Simulation summary

Rb2TlGaCl6 (#123) by rev-vdW-DF2 → atomic volume 30.7 Å3/atom
W4Cr3 (#166) by SevenNet-0 (machine-learned potential) → modulus of rigidity (Hill average) 45.43 GPa, Young's modulus E in the Hill approximation 129.2 GPa, stiffness matrix element C11 344.9 GPa, stiffness matrix element C12 245.7 GPa, stiffness matrix element C13 232.6 GPa, stiffness matrix element C33 378.7 GPa
Ta2SnS2Se4 (#156) by DFT-LDA → near-Fermi-level density of states (DOS, window half-width ≈ 0.2 eV) 0.575 states/eV per atom
ordered NaSr0.5Ca0.5MgSiN3 (#5) by r2SCAN+rVV10 → computed E_gap 3.02 eV
Y2MnZrS6 (#146) by DFT (PBEsol) → min. optical phonon freq. at Γ (imag. as negative) 84.84 1/cm
PdAg2Te (#63) by DFT (PBEsol) → min. optical phonon freq. at Γ (imag. as negative) -44.54 1/cm
Hg7O3Cl2 (Pbcm), -1% biaxial strain in the (001) plane by DFT (PBEsol) → atomic volume 22.1 Å3/atom [experiment: unstrained Hg7O3Cl2 (Pbcm): volume = 22.09 Å³/atom (diffraction)]
C4H4Cl2HgN2 (#15) by r2SCAN+D3(BJ) → bulk modulus B 17 GPa